crystal, symmetry, case, method, remark, result, observed
Cd1 H1 Na2 Sb1, P4/mmm, -, SCAN, -, formation energy per atom -0.25 eV per atom, -
CuAuZnSnSe4, I-4, -, PBEsol, -, mean atomic volume 24.0 Å³ per atom, -
Na2 Rb2 Se1 Te1, P4mm, -, HSE06, -, calculated minimum direct band gap 2.743 eV, -
Ga3 P2 Sb1, Imm2, -, r2SCAN, -, isotropic shear modulus μ (Hill approximation) 48.44 GPa; Hill-averaged Young's modulus 119.2 GPa; Voigt-Reuss-Hill Poisson ratio ν_VRH 0.230; empirically estimated Vickers hardness 7.315 GPa; longitudinal sound speed in the polycrystalline material 5.385 km s⁻¹, -
As2 Ba2 Mn1 O2 Zn2, I4/mmm, -, optB88-vdW, doubtful: it includes the strain energy of another functional's geometry, formation energy per atom -1.45 eV per atom, -
Ge4 Pb3 Si1, Amm2, -, r2SCAN, "metallic, and in good metals electrons carry most of the heat; the lattice part leaves out scattering by electrons, so may be too high", lowest optical-branch frequency at the BZ center (negative for an imaginary mode) 23.61 cm^-1; Tr(κL)/3 at 300 K 5.194 W m⁻¹ K⁻¹; isotropic average of the lattice thermal conductivity tensor at 300 K in the absence of isotopic disorder 5.322 W m⁻¹ K⁻¹, -
Al1 C2 Ta2 Ti1, P63/mmc, -, r2SCAN, -, D(E) averaged from about 0.4 eV below to about 0.4 eV above EF 0.267 states/eV per atom, -
Ti6Nb2VZn3, Cmmm, -, SOGGA11, -, mean atomic volume 17.0 Å³ per atom, -
C2 Cu1 K1, P42/mmc, -, r2SCAN, -, lowest optical-branch frequency at the BZ center (negative for an imaginary mode) 47.72 cm^-1, -
Ca3 Rh4 Sn4 Sr1, I4mm, -, HSE06, -, D(E) averaged from about 0.4 eV below to about 0.4 eV above EF 0.480 states/eV per atom; ΔE_mix vs. P4/nmm SrRhSn and P4/nmm CaRhSn 4.188 meV per atom, -
Al1 Cu2 Pt1, F-43m, -, SevenNet-0 (machine-learned potential), -, formation energy per atom -0.48 eV per atom, -
Ba2SrZrAl2O9, P-3m1, -, HSE06, -, formation energy per atom -2.75 eV per atom, -
B1 Ga2 Pd3, Pmm2, -, r2SCAN, -, formation energy per atom -0.31 eV per atom, -
Cs1 Hg1 I6 In1, P312, -, HSE12, -, calculated minimum direct band gap 2.869 eV, -
Cs1 N4 Rb1 V2, F-43m, -, HSE06, -, lowest optical-branch frequency at the BZ center (negative for an imaginary mode) 79.09 cm^-1, -
LaCuBN, P4/nmm, -, PET-OMAD-S (machine-learned potential), -, lowest optical-branch frequency at the BZ center (negative for an imaginary mode) 34.52 cm^-1, -
Au1 Ni1 Pb2, P-3m1, -, r2SCAN, without LO-TO splitting, highest Γ-point phonon frequency 190 cm^-1, -
ScInN2, R-3m, -, optB86b-vdW, -, conduction-band effective mass 0.71 m0, -
Cd1 Se1, C2/m, -, mBEEF, -, calculated E_gap 0.00 eV, Cd1 Se1 (hexagonal (α)): band gap 1.7 eV (direct)
Cd1 O6 Pt1 Sn2, Cmmm, P = 6 GPa, rev-vdW-DF2, -, D(E) averaged from about 0.2 eV below to about 0.2 eV above EF 0.074 states/eV per atom, -
Ca1 Ir2 Si1 Sn1, I4mm, -, PBEsol, -, B0 124 GPa, -
As2 Lu1 Na1 O6, R3, -, r2SCAN, -, theoretical density 5.488 g/cc; nearest-neighbor distance averaged over all atoms 1.863 Å; lattice parameter a 5.333 Å; unit cell dimension c 16.36 Å; mean distance between the arsenic site and the 6 closest atoms 2.208 Å, -
Sn2 Y1 Zn1, P4/mmm, constrained to the MgYSn2 lattice, PBEsol, -, calculated E_gap 0.00 eV, -
Mg1 Pt2 Ti1, P4/mmm, -, r2SCAN, -, magnetization M 0.15 μB per atom, -
In, I4/mmm, "(100) biaxial strain, ε = -1.5%", HSE06, -, calculated E_gap 0.00 eV, "unstrained In (I4/mmm): band gap 0 eV (a metal, no gap)"
Mg1 P2 Zn2, P-3m1, -, SevenNet-l3i5 (machine-learned potential), without LO-TO splitting, highest Γ-point phonon frequency 256 cm^-1, -
Sc2AlSiGe, Imm2, -, r²SCAN+SOC, -, D(E) averaged from about 0.2 eV below to about 0.2 eV above EF 0.462 states/eV per atom, -
Cu2 Y3, Cmmm, -, HSE06, -, D(E) averaged from about 0.2 eV below to about 0.2 eV above EF 0.657 states/eV per atom, -
zinc blende BeSe, -, -, LDA, -, calculated minimum direct band gap 4.438 eV, "smallest direct gap 5.5 eV (zincblende, direct gap at zone centre)"
BiAlS3, P21/m, -, r²SCAN0, -, calculated minimum direct band gap 2.959 eV, -
InSbSe2, P4/mmm, -, MACE-MPA-0 (machine-learned potential), -, isotropic shear modulus μ (Hill approximation) 13.37 GPa; Hill-averaged Young's modulus 36.18 GPa; C11 60.30 GPa; C12 50.53 GPa; C13 15.05 GPa; C33 88.37 GPa, -
Al1 Pt2 Sb1 Ti2, I-42d, -, PET-OMat-S (machine-learned potential), -, lowest optical-branch frequency at the BZ center (negative for an imaginary mode) 90.86 cm^-1; Tr(κL)/3 at 300 K 13.79 W m⁻¹ K⁻¹; lattice thermal conductivity perpendicular to the c axis at 300 K 14.30 W m⁻¹ K⁻¹; lattice contribution to the c-axis thermal conductivity at 300 K 12.76 W m⁻¹ K⁻¹; isotropic average of the lattice thermal conductivity tensor at 300 K in the absence of isotopic disorder 13.93 W m⁻¹ K⁻¹, -